With WC, we obtain for CdGeSb₂Te₅ (P3m1, no. 156) (remark: doubtful: it includes the strain energy of another functional's geometry) a formation energy per atom of -0.14 eV/atom. With PBEsol, we obtain for L12 Fe₃Ga (-1.5% biaxial strain in the (001) plane) a total magnetic moment per atom of 1.71 μ_B/atom. With r2SCAN+D3(BJ), we obtain for tin(IV) fluoride (SnF₄) (I4/mmm, no. 139) (at 2 GPa) (remark: doubtful) a directionally averaged hole effective mass (harmonic mean) of 3.003 m0. Calculations on CdTe₂Zn (P3m1, no. 156) with PET-OMat-S (machine-learned potential) yield a lowest ω_opt(Γ) (< 0 if imaginary) of 33.58 cm-1. Calculations on AlCGaO (P3m1, no. 156) (+3.6% uniaxial strain along [0001]) with MACE-MPA-0 (machine-learned potential) (remark: doubtful: it relaxed to a cell whose proportions differ from the given one's by over 8%) yield a lowest ω_opt(Γ) (< 0 if imaginary) of 121.3 cm-1. With SevenNet-0 (machine-learned potential), we obtain for AlN₂Sc (R-3m, no. 166) a B0 of 272 GPa. Calculations on Ti4NbN5 (R-3m) with GFN1-xTB (tight binding) yield an atomic volume of 8.6 Å3/atom. Calculations on In7AlAs8 (Pmm2) with r2SCAN yield a formation energy per atom of -0.41 eV/atom. With r2SCAN, we obtain for Fe₂MnNi₈Pt (Pmm2, no. 25) (remark: doubtful: it includes the strain energy of another functional's geometry) a formation energy per atom of -0.20 eV/atom. Calculations on AgAl (P-6m2, no. 187) (-2% biaxial strain in the (0001) plane) with PBE+SOC yield a density of states within about 0.2 eV of the Fermi energy of 0.236 states/eV per atom and an average Fermi velocity of 9.829 10⁵ m/s. Calculations on TiTaSi4 (F222) with PBEsol yield an atomic volume of 14.1 Å3/atom. With PBE+D3(BJ), we obtain for CdHgPCl (Pmm2) (+2.4% biaxial strain in the (010) plane, other dimensions held) a lowest ω_opt(Γ) (< 0 if imaginary) of 52.98 cm-1. Calculations on CdO₄Sn₂Zn (P4/mmm, no. 123) with r2SCAN yield a B0 of 125 GPa. Calculations on YGaN2 (R-3m) with PET-MAD-S 1.6 (machine-learned potential) yield a Hill-averaged shear modulus GH of 59.79 GPa, an E_VRH of 161.9 GPa, a second-order elastic constant C11 of 328.2 GPa, a second-order elastic constant C12 of 139.7 GPa, a second-order elastic constant C13 of 94.91 GPa and a second-order elastic constant C33 of 351.5 GPa. With MACE-MPA-0 (machine-learned potential), we obtain for Ge₄Pd₂PtRu (Pm, no. 6) a formation energy per atom of -0.43 eV/atom. With r2SCAN, we obtain for Li2AuSn (F-43m) (at 5 GPa) (remark: doubtful; without LO-TO splitting) an ω_max(Γ) of 370 cm-1. Calculations on stannite Cu2MnSnS4 (I-42m) (-0.75% biaxial strain in the (100) plane) with PBE yield a density of states within about 0.2 eV of the Fermi energy of 0.119 states/eV per atom, a spin polarisation in the vicinity of the Fermi level of 17.83 %, a maximum atom-resolved spin moment of 4.107 μB, a strain energy of 0.537 meV atom⁻¹ and a mean in-plane normal stress in the tension-positive convention of -0.475 GPa. In experiments on unstrained Cu2MnSnS4 (I-42m), the ordered moment is 4.28 μB (single crystal, for Mn, 2 K, single-crystal neutron diffraction). With PBEsol, we obtain for C₃Hf₂Si (Cm, no. 8) a first-shell ⟨d⟩ at the Hf site of 2.273 angstrom. Calculations on HfNiSi₄Ti₂ (Pm, no. 6) with PBEsol yield a formation energy per atom of -0.59 eV/atom. With GW (G₀W₀@PBE), we obtain for magnesium metasilicate (MgSiO₃) (R3c, no. 161) (-2.4% uniaxial strain along [1-100]) a theoretical minimum direct band gap of 8.439 eV. In the lab, unstrained MgSiO3 (enstatite, Pbca) shows a band gap of 8.8 eV (300 K, normal-incidence specular reflectance). Calculations on InAlO3 (I4/mcm) with r2SCAN yield a lattice constant a of 5.249 angstrom, a unit-cell edge length c of 7.163 angstrom, a calculated density of 6.387 g/cc and a mean nearest-neighbour distance of 1.934 angstrom. Calculations on AgCl₂Na (P-3m1, no. 164) (-0.75% biaxial strain in the (0001) plane) with PBEsol yield a strain perpendicular to the (0001) plane of 0.997 %. With r2SCAN, we obtain for AsBInP (R3m, no. 160) a B0 of 84 GPa. With r2SCAN, we obtain for MgCd3S4 (Pm) (on the lattice of MgZn3S4) a mean nearest-neighbour distance of 2.387 angstrom and a mean distance between the cadmium site and the 4 closest atoms of 2.458 angstrom. Calculations on GaInPSb (P3m1, no. 156) (on the lattice of InGaAsSb) with MS2 yield a density of states within about 0.2 eV of the Fermi energy of 0.125 states/eV per atom. With PBEsol, we obtain for HfO₅S (Pnma, no. 62) (remark: doubtful: it includes the strain energy of another functional's geometry) a formation energy per atom of -2.31 eV/atom. Calculations on Al₅In₃Sb₈ (Cm, no. 8) with PBEsol yield a directionally averaged hole effective mass (harmonic mean) of 0.110 m0. With LDA, we obtain for C₃GePb₄ (P3m1, no. 156) an atomic volume of 19.7 Å3/atom. With r2SCAN+SOC, we obtain for tetragonal tungsten disilicide (-3.6% uniaxial strain along [001], other dimensions held) a density of states within about 0.2 eV of the Fermi energy of 0.068 states/eV per atom. Calculations on chalcopyrite MgSiP2 (I-42d) with PBEsol yield a calculated density of 2.292 g/cc, a mean nearest-neighbour distance of 2.322 angstrom, a lattice constant a of 5.735 angstrom, a unit-cell edge length c of 10.08 angstrom and a mean distance between the phosphorus site and the 2 closest atoms of 2.249 angstrom. In the lab, it shows a density of 2.29 g/cm³ (chalcopyrite, from lattice constants) and a = 5.718 Å (chalcopyrite, 298 K). Calculations on GeHgSe₂ (Pmn2₁, no. 31) (+1.2% biaxial strain in the (001) plane) with PBE (remark: doubtful: it relaxed to a cell whose proportions differ from the given one's by over 8%) yield an atomic volume of 26.9 Å3/atom. Calculations on MnNi₂Tl (Fm-3m, no. 225) with PBEsol yield a total magnetic moment per atom of 1.07 μ_B/atom.